Q: What does LDA give for BHfN₂Cl in #119?
A: The atomic volume is 13.0 A^3/atom.

Q: What does PBE+U give for La₂CoVO₆ in #14?
A: The unit-cell edge length a is 5.562 Å, the unit cell dimension b is 5.630 Å, the cell length c is 9.686 Å and the conventional unit cell angle β is 124.7 degrees.

Task: estimate the revPBE result for HgZnGa4S8 in C2 (at 6 GPa).
Answer: computed lowest direct bandgap 1.977 eV

Task: estimate the PBEsol result for Ta₄TiN₅ in #187.
Answer: atomic volume 10.4 A^3/atom

Q: What does LDA give for CdTe (-1.5% uniaxial deformation along [111])?
A: The atomic volume is 33.3 A^3/atom.
In experiments on unstrained CdTe (F-43m), the volume is 34.01 Å³/atom (diffraction).

Task: estimate the RPBE result for CoW in #51.
Answer: computed bandgap 0.00 eV

Q: What does revTPSS give for Sc₃InYN₅ in #160?
A: The conduction-band effective mass is 0.34 m₀.

Task: estimate the PBE result for PbSrNb2O6 in P4/mmm.
Answer: electronic DOS in a window of about ±0.2 eV centered on the Fermi energy 0.326 states/eV per atom

Q: What does LDA give for ordered Cs₀.₆K₀.₄Cl in #123?
A: The atomic volume is 28.6 A^3/atom.

Task: estimate the PBEsol result for HfSiC₂ in #160.
Answer: calculated density 7.392 g/cm3, mean nearest-neighbor separation 1.963 Å, unit-cell edge length a 3.279 Å, cell length c 16.69 Å and average nearest-neighbor distance at the 4-coordinate Hf site 2.121 Å

Task: estimate the SevenNet-0+D3(BJ) (machine-learned potential) result for HfGeO4 in I41/a (remark: without LO-TO splitting).
Answer: highest optical phonon frequency at Γ 743 cm-1

Q: What does PBEsol give for ZrGeO₄ in #119?
A: The formation enthalpy is -2.55 eV/atom.

Task: estimate the RPBE result for MgCu₂ Laves phase (at 10 GPa).
Answer: lowest zone-centre optic mode frequency (negative when imaginary) 102.3 cm-1

Task: estimate the PW91 result for CdCu₂ in #139.
Answer: electronic DOS in a window of about ±0.2 eV centered on the Fermi energy 0.294 states/eV per atom

Task: estimate the HSE06@PBE result for ZrSSe in P3m1.
Answer: computed bandgap 1.28 eV
In the lab, ZrSSe (P-3m1) shows a band gap of 1.46 eV (single crystal, n-type, approximate).

Task: estimate the PBEsol result for In₃PAs₂ in #156.
Answer: calculated density 5.328 g/cm3, mean nearest-neighbor separation 2.591 Å, unit-cell edge length a 4.256 Å, cell length c 10.44 Å and average nearest-neighbor distance at the 4-coordinate In site 2.607 Å

Q: What does PBE give for Li₆MnCl₈ in #225?
A: The atomic volume is 18.5 A^3/atom.

Q: What does PBEsol give for Fe₃AuZn₂ in #164?
A: The magnetic moment is 1.20 Bohr magnetons per atom.

Task: estimate the LDA result for Ge₂BiSb₃S₈ in #8 (remark: doubtful: it relaxed to a cell whose proportions differ from the given one's by over 8%).
Answer: formation enthalpy -0.29 eV/atom

Task: estimate the PET-OMAD-S (machine-learned potential) result for Sc₂GaAlO₆ in #187 (at 12 GPa).
Answer: atomic volume 10.1 A^3/atom

Q: What does r2SCAN give for ordered Mg₀.₅Cd₀.₅S in #160 (+2% (0001) biaxial strain)?
A: The computed lowest direct bandgap is 2.379 eV.

Q: What does rSCAN give for γ-TiAl in #123?
A: The electronic DOS in a window of about ±0.2 eV centered on the Fermi energy is 0.813 states/eV per atom and the average Fermi velocity is 4.049 10⁵ m/s.

Q: What does r2SCAN give for VSnTe₄ in #10?
A: The electronic DOS in a window of about ±0.4 eV centered on the Fermi energy is 0.554 states/eV per atom and the maximum atom-resolved spin moment is 1.619 Bohr magnetons.

Q: What does PBE give for Ga₂AlP₃ in #119 (at 2 GPa)?
A: The unit-cell edge length a is 3.864 Å, the cell length c is 16.36 Å, the calculated density is 3.525 g/cm3, the mean nearest-neighbor separation is 2.363 Å, the shortest Ga nearest-neighbour distance is 2.365 Å and the maximum first-shell Ga–neighbour separation r_max is 2.368 Å.

Q: What does PET-OMat-S (machine-learned potential) give for Fe2CoNi in P4/mmm (-2.25% uniaxial strain along [100], other dimensions held)?
A: The energy difference ΔE with respect to the unstrained lattice is 4.237 meV per atom and the longitudinal stress in uniaxial tension (+) or compression (−) is -5.309 GPa.

Task: estimate the rev-vdW-DF2 result for CdSnO2 in P4mm (on the lattice of PbSnO2) (remark: without LO-TO splitting).
Answer: highest optical phonon frequency at Γ 491 cm-1

Task: estimate the PBE0 result for MnCd₄S₅ in #156.
Answer: maximum atom-resolved spin moment 4.520 Bohr magnetons

Task: estimate the PBE+D3(BJ) result for ZrPtSe4 in P2/c (+1% biaxial strain in the (100) plane, other dimensions held).
Answer: mean nearest-neighbor separation 2.570 Å, shortest Pt nearest-neighbour distance 2.527 Å and maximum first-shell Pt–neighbour separation r_max 2.617 Å

Q: What does r2SCAN give for InGa3Al4N8 in Cm (+1% uniaxial strain along [001])?
A: The maximum first-shell N–neighbour separation r_max is 2.132 Å and the average strain perpendicular to the loading direction is -0.251 %.

Task: estimate the LDA result for Ni3Cu3Sn2 in Pmm2 (+2.4% biaxial strain in the (001) plane).
Answer: atomic volume 12.9 A^3/atom

Task: estimate the PBE result for TaNbO5 in Pmm2 (-1% uniaxial strain along [001]).
Answer: unit-cell edge length a 3.859 Å, unit cell dimension b 13.10 Å, cell length c 3.912 Å, calculated density 5.943 g/cm3, mean nearest-neighbor separation 1.896 Å and shortest Ta nearest-neighbour distance 1.875 Å

Task: estimate the PBE+D3(BJ) result for MgCd4O5 in R3m.
Answer: atomic volume 15.8 A^3/atom